Simulation summary

monoclinic WAl4 (Cm, no. 8) | BLYP | lattice parameter a 5.341 Å | lattice parameter b 18.108 Å | unit-cell edge length c 5.318 Å | unit-cell angle β 100.34 degrees
orthorhombic Ni3B (Pnma, no. 62) | rev-vdW-DF2 | lattice parameter a 5.155 Å | lattice parameter b 6.607 Å | unit-cell edge length c 4.380 Å [expt.: a = 5.227, b = 6.613, c = 4.39 Å (powder XRD, on the paper's own axes)]
rock-salt LiI | HSE06 | lattice parameter a 6.003 Å [expt.: a = 6.06 Å (rock salt, X-ray diffraction)]
tetragonal YAu2 (I4/mmm, no. 139) | RPBE | lattice parameter a 3.790 Å | unit-cell edge length c 9.155 Å [expt.: a = 3.691, c = 8.959 Å (MoSi2 type)]
monoclinic Ga2Se3 | PBE0 | lattice parameter a 6.738 Å | lattice parameter b 11.872 Å | unit-cell edge length c 6.692 Å | unit-cell angle β 108.47 degrees [expt.: a = 6.66 Å (diffraction structure determination, on the paper's own axes)]
C15 ScAl2 (Fd-3m, no. 227) | B3LYP | lattice parameter a 7.596 Å [expt.: a = 7.58 Å (powder XRD)]
cubic CaTiO3 (Pm-3m, no. 221) | LDA | lattice parameter a 3.804 Å [expt.: a = 3.81 Å (perovskite (E2_1), indexed as cubic perovskite type)]
α-BiB3O6 (C2) | HSE06+D3 | lattice parameter a 7.121 Å | lattice parameter b 4.936 Å | unit-cell edge length c 6.489 Å | unit-cell angle β 105.00 degrees [expt.: a = 7.12, b = 4.995, c = 6.508 Å (four-circle X-ray diffraction, on the paper's own axes)]
monoclinic Mo2S3 (P2_1/m, no. 11) | PBE | lattice parameter a 6.166 Å | lattice parameter b 3.202 Å | unit-cell edge length c 8.678 Å
tetragonal Mn3Ta2O8 (I4_1/a, no. 88) | revPBE+D3 (remark: D3 may have made this false) | lattice parameter a 11.229 Å | unit-cell edge length c 9.788 Å [expt.: a = 11.273 Å (tetragonal anion-deficient fluorite-related, 300 K, powder neutron diffraction)]
fluorite CdF2 (Fm-3m, no. 225) | PBE | lattice parameter a 5.481 Å [expt.: a = 5.39 Å (cF12)]
AlB2-type ScB2 | r2SCAN0 | lattice parameter a 3.137 Å | unit-cell edge length c 3.513 Å [expt.: a = 3.147, c = 3.516 Å (AlB2 type, 298 K)]
monoclinic Bi2Hg3S2Cl8 (C2/m, no. 12) | revPBE+D3 | lattice parameter a 13.073 Å | lattice parameter b 7.409 Å | unit-cell edge length c 9.258 Å | unit-cell angle β 117.49 degrees [expt.: a = 12.938, b = 7.383, c = 9.261 Å (on the paper's own axes)]
kotoite (Mg3(BO3)2) | HSE06 | lattice parameter a 4.495 Å | lattice parameter b 5.393 Å | unit-cell edge length c 8.418 Å [expt.: a = 4.497, b = 5.398, c = 8.416 Å (diffraction, on the paper's own axes)]
B2 YIr (Pm-3m, no. 221) | optB86b-vdW | lattice parameter a 3.406 Å [expt.: a = 3.4 Å (diffraction)]
trigonal Cs3Sb2Br9 (P-3m1, no. 164) | RPBE | lattice parameter a 8.513 Å | unit-cell edge length c 10.367 Å [expt.: a = 7.902, c = 9.712 Å (layered vacancy-ordered perovskite, 300 K, powder XRD)]
spinel ZnMn2O4 | r²SCAN | lattice parameter a 5.699 Å | unit-cell edge length c 9.264 Å [expt.: a = 8.087 Å (tetragonally distorted spinel)]
chalcopyrite AgInS2 | PBE0 | lattice parameter a 5.911 Å | unit-cell edge length c 11.340 Å [expt.: a = 5.879, c = 11.203 Å (chalcopyrite)]
Ag2CrO4 (Pnma) | B3LYP | lattice parameter a 10.453 Å | lattice parameter b 7.061 Å | unit-cell edge length c 5.740 Å [expt.: a = 10.063, b = 7.029, c = 5.54 Å (on the paper's own axes)]
paraelectric SbSI (Pnma) | r²SCAN | lattice parameter a 8.894 Å | lattice parameter b 4.110 Å | unit-cell edge length c 10.460 Å [expt.: a = 8.49, b = 4.16, c = 10.1 Å (diffraction, on the paper's own axes)]
KAl3(SO4)2(OH)6 (R-3m) | revPBE+D3 | lattice parameter a 7.028 Å | unit-cell edge length c 17.173 Å [expt.: a = 6.982, c = 17.32 Å (alunite)]
SiS2-type BeBr2 | r²SCAN | lattice parameter a 5.767 Å | lattice parameter b 10.742 Å | unit-cell edge length c 5.565 Å [expt.: a = 5.569, b = 10.405, c = 5.543 Å (diffraction, on the paper's own axes)]
FeB-type MnB | SCAN | lattice parameter a 5.467 Å | lattice parameter b 2.955 Å | unit-cell edge length c 4.094 Å [expt.: a = 5.539, b = 2.962, c = 4.127 Å (single crystal, 295 K, single-crystal X-ray diffraction, on the paper's own axes)]
ICl (P21/c) | revPBE (remark: it relaxed far from the starting structure) | lattice parameter a 14.148 Å | lattice parameter b 7.143 Å | unit-cell edge length c 12.063 Å | unit-cell angle β 107.75 degrees